First-principles data

formula, space group, method, result, lab value
BPH, R3m, r²SCAN, density 2.12 g/cm³; energy above the lowest-energy combination of other phases 26 meV/atom; crystal binding energy relative to isolated atoms 4.28 eV per atom, -
Rb2Cu2HfTe4, P4_2/mcm, r²SCAN, density 5.67 g/cm³; energy above the lowest-energy combination of other phases -12 meV/atom; crystal binding energy relative to isolated atoms 3.61 eV per atom, -
YCo4B4, P4_2/nmc, r²SCAN, density 7.07 g/cm³; energy above the lowest-energy combination of other phases 17 meV/atom; DOS at the Fermi level 0.38 per eV per atom, -
wurtzite SiC, -, r²SCAN+rVV10, density 3.23 g/cm³; energy above the lowest-energy combination of other phases -319 meV/atom; crystal binding energy relative to isolated atoms 6.58 eV per atom, "density 3.2 g/cm³ (2H wurtzite, single crystal, X-ray density, X-ray diffraction); SiC (F-43m): cohesive energy 6.48 eV per atom (with the zero-point energy taken out)"
Nb2VS4, Pnnm, r²SCAN, density 5.01 g/cm³; energy above the lowest-energy combination of other phases -4 meV/atom; crystal binding energy relative to isolated atoms 5.56 eV per atom; DOS at the Fermi level 0.08 per eV per atom, -
Ba24Zr3RuO31S, P4mm, r²SCAN, density 5.55 g/cm³; crystal binding energy relative to isolated atoms 5.56 eV per atom, -
Y4Pt9Al24, P-1, r²SCAN, density 7.33 g/cm³; energy above the lowest-energy combination of other phases -56 meV/atom; crystal binding energy relative to isolated atoms 5.15 eV per atom; DOS at the Fermi level 0.19 per eV per atom, -
Mg2Ta3Mo2Si2N10, R3m, r²SCAN, density 8.24 g/cm³; energy above the lowest-energy combination of other phases 75 meV/atom; crystal binding energy relative to isolated atoms 6.18 eV per atom; DOS at the Fermi level 0.13 per eV per atom, -
Be2Si2C3, P4_2/nmc, r²SCAN, density 2.97 g/cm³; energy above the lowest-energy combination of other phases 133 meV/atom; crystal binding energy relative to isolated atoms 5.84 eV per atom, -
Ca2Ti3Ge4, P2_1/c, GGA-PBEsol, density 5.11 g/cm³; energy above the lowest-energy combination of other phases 75 meV/atom; DOS at the Fermi level 0.97 per eV per atom, -
Mg3InTe4, R-3m, r²SCAN, density 5.30 g/cm³; energy above the lowest-energy combination of other phases 98 meV/atom; crystal binding energy relative to isolated atoms 2.89 eV per atom; DOS at the Fermi level 0.23 per eV per atom, -
Ge4As2Te7, R-3m, r²SCAN+rVV10, density 6.30 g/cm³; energy above the lowest-energy combination of other phases 38 meV/atom; crystal binding energy relative to isolated atoms 3.08 eV per atom, "density 6.3 g/cm³ (trigonal, X-ray density)"